First-principles data

compound	space group	system	functional	remark	result	measured
rock salt BP	-	-	r2SCAN	-	average DOS within approximately ±0.2 eV of the Fermi level 0.350 states/eV per atom; mean carrier speed at the Fermi energy 11.72 10⁵ m/s	-
AlCu₆Ge	Pmm2	-	vdW-DF-cx	-	average DOS within approximately ±0.2 eV of the Fermi level 0.278 states/eV per atom	-
WSnPtTe₆	P3m1	-	LDA	-	average DOS within approximately ±0.2 eV of the Fermi level 0.625 states/eV per atom	-
NbTiBa₂O₆	P4/mmm	-	LDA	-	average DOS within approximately ±0.2 eV of the Fermi level 0.205 states/eV per atom	-
CoAg₃	Imm2	-	revTPSS	-	average DOS within approximately ±0.2 eV of the Fermi level 0.622 states/eV per atom; mean carrier speed at the Fermi energy 3.805 10⁵ m/s; spin polarization around the Fermi energy -57.48 %; maximum site-projected spin moment 1.910 μB	-
L12 Ir₃Ta	-	-	LDA	-	average DOS within approximately ±0.2 eV of the Fermi level 0.360 states/eV per atom; mean carrier speed at the Fermi energy 6.224 10⁵ m/s	-
ζ′-SnAu₅	-	uniaxially strained by +2% along [112̄0], zero transverse strain	RPBE	-	average DOS within approximately ±0.2 eV of the Fermi level 0.289 states/eV per atom	-
Sn₂Cu₃Ni₃	R3̄m	-	PBE	-	average DOS within approximately ±0.2 eV of the Fermi level 0.453 states/eV per atom	-
CrWTaN₃	P6̄	-	PBE	-	average DOS within approximately ±0.2 eV of the Fermi level 0.397 states/eV per atom; spin polarization around the Fermi energy 74.33 %; maximum site-projected spin moment 2.426 μB	-
Co₄SiGe₃	Pm	in the Pt₄SiGe₃ lattice	PBEsol	-	average DOS within approximately ±0.2 eV of the Fermi level 0.856 states/eV per atom	-
Mg2CdZnSe4	P4/mmm	-2.25% biaxial strain in the (110) plane	PBE	doubtful	average DOS within approximately ±0.2 eV of the Fermi level 0.107 states/eV per atom	-
GaNdO₃	Pm3̄m	-	PBE	-	average DOS within approximately ±0.2 eV of the Fermi level 1.436 states/eV per atom; spin polarization around the Fermi energy 100 %; maximum site-projected spin moment 2.881 μB	GaNdO3 (Pnma): ordered moment = 1.1 μB (for Nd, roughly, below about 1 K, by neutron diffraction, on a powder)